DFT results

DFT-PBE gives CaPdOS [Pmmm, No. 47] (on the lattice of CaCuOS) an average distance from each atom to its closest neighbor of 2.261 Å and a ⟨dNN⟩ (Pd site, 4-fold coordination) of 2.134 Å.

DFT-PBEsol gives cesium silver antimony chloride double perovskite [Fm-3m, No. 225] (+2% biaxial strain in the (110) plane, other dimensions held) a hole effective mass mh* harmonically averaged over directions of 0.388 mₑ, a total energy per atom referenced to zero strain of 4.252 meV per atom and a mean biaxial stress (tension positive) of 1.197 GPa.

In the lab, ScMn4Al8 (I4/mmm) shows a = 8.773, c = 5.063 Å (diffraction). DFT-PBEsol predicts that ScMn4Al8 [I4/mmm, No. 139] has an a of 8.626 Å, a c-axis length of 4.865 Å, a calculated density of 4.408 g/cm3 and an average distance from each atom to its closest neighbor of 2.536 Å.

DFT-PBE gives RuIr3O8 [R-3, No. 148] (-2.4% biaxial strain in the (0001) plane) an a of 6.784 Å, a c-axis length of 8.654 Å, a calculated density of 11.64 g/cm3, an average distance from each atom to its closest neighbor of 1.971 Å, a shortest O nearest-neighbour distance of 1.965 Å and a distance from oxygen to the furthest atom in its first coordination sphere of 2.020 Å.

DFT-PBE gives BaAl2TiO6 [R32] a me* of 1.05 mₑ.

DFT-PBE gives ZnSiN2 [R3m] (on the lattice of ZnGeN2) (remark: without LO-TO splitting) a maximum zone-center phonon frequency (no LO-TO splitting) of 909 cm^-1.

In the lab, H2NiSO5 (C2/c) shows a = 6.829, b = 7.605, c = 7.463 Å (monoclinic kieserite type (alpha), single crystal, 293 K, C2/c setting, single-crystal XRD, on the paper's own axes) and a density of 3.357 g/cm³ (monoclinic, 293 K, X-ray density, powder X-ray diffraction). DFT-PBE gives H2NiSO5 [C2/c, No. 15] an a of 6.760 Å, a lattice parameter b of 7.814 Å, a c-axis length of 7.492 Å, a calculated density of 3.236 g/cm3, an average distance from each atom to its closest neighbor of 1.391 Å and an angle between the a and c axes of the conventional cell of 116.4 degrees.

Experiment gives Fe (Im-3m) a volume of 11.73 Å³/atom (diffraction). DFT (LDA) predicts that iron [I4/mmm, No. 139] (remark: doubtful) has a cell volume per atom of 10 Å^3/atom.

Measurements on Ti2O3 (R-3c) at ambient pressure find a volume of 10.44 Å³/atom (diffraction). DFT-PBE predicts that titanium(III) oxide [R-3m, No. 166] (at 6 GPa) has a cell volume per atom of 17 Å^3/atom.

PBE+D3(BJ) predicts that InGaSSe [P3m1, No. 156] (+1.2% biaxial strain in the (0001) plane) has a cell volume per atom of 26 Å^3/atom.

PBE+D3(BJ) gives ordered Hf0.5Zr0.5Se2 [C2/m, No. 12] (-1% uniaxial strain along [100]) a cell volume per atom of 24 Å^3/atom.

DFT (LDA) gives 1T-platinum diselenide a DOS within ~0.2 eV of EF of 0.242 states/eV per atom.

DFT-PBEsol predicts that zinc indium sulfide [Aem2, No. 39] has a formation energy of -0.6 eV atom⁻¹.

AM05 predicts that Bi2RuFeO6 [C2/m, No. 12] (at 3 GPa) (remark: doubtful) has a cell volume per atom of 12 Å^3/atom.

DFT (LDA) gives ZnGa2 [P4/mmm, No. 123] (on the lattice of CuGa2) a DOS within ~0.2 eV of EF of 0.258 states/eV per atom and a mean Fermi speed of 13.12 10⁵ m/s.

PET-OMAD-S (machine-learned potential) gives lanthanum yttrium oxide [P-3m1, No. 164] (+1.12% shear strain between [11-20] and [1-100]) a total energy per atom referenced to zero strain of 0.242 meV per atom and a shear stress σs of 0.497 GPa.

PBE+U gives Ba6TiV5O18 [P1] a maximum site-projected spin moment of 1.810 Bohr magnetons.

DFT-PBEsol predicts that ScMn2AlAs [I4mm] (spins alternating (100) planes) has a magnetization M of 0.0 μB per atom.

DFT-PBE gives silica [P6222, No. 180] (+0.8% biaxial strain in the (11-20) plane) a total energy per atom referenced to zero strain of 1.087 meV per atom and a mean biaxial stress (tension positive) of 1.672 GPa.

Experiment gives unstrained Ga (Cmce) a band gap of 0 eV (a metal, no gap). DFT-PBEsol gives alpha-gallium (-4.5% biaxial strain in the (001) plane, other dimensions held) a theoretical E_gap of 0.0 eV.

DFT-r2SCAN gives Be3MgO4 [I-42m, No. 121] (-1.5% biaxial strain in the (100) plane) a cell volume per atom of 8 Å^3/atom.

DFT-r2SCAN gives Mg2SnSiO6 [R3] (+3% biaxial strain in the (0001) plane) a total energy per atom referenced to zero strain of 24.70 meV per atom and a mean biaxial stress (tension positive) of 12.86 GPa.

DFT (LDA) gives TiNbS3Te [P3m1] (remark: doubtful: it includes the strain energy of another functional's geometry) a formation energy of -1.1 eV atom⁻¹.

DFT-PBEsol predicts that SrFCl [P63/mmc] (remark: without LO-TO splitting) has a maximum zone-center phonon frequency (no LO-TO splitting) of 309 cm^-1.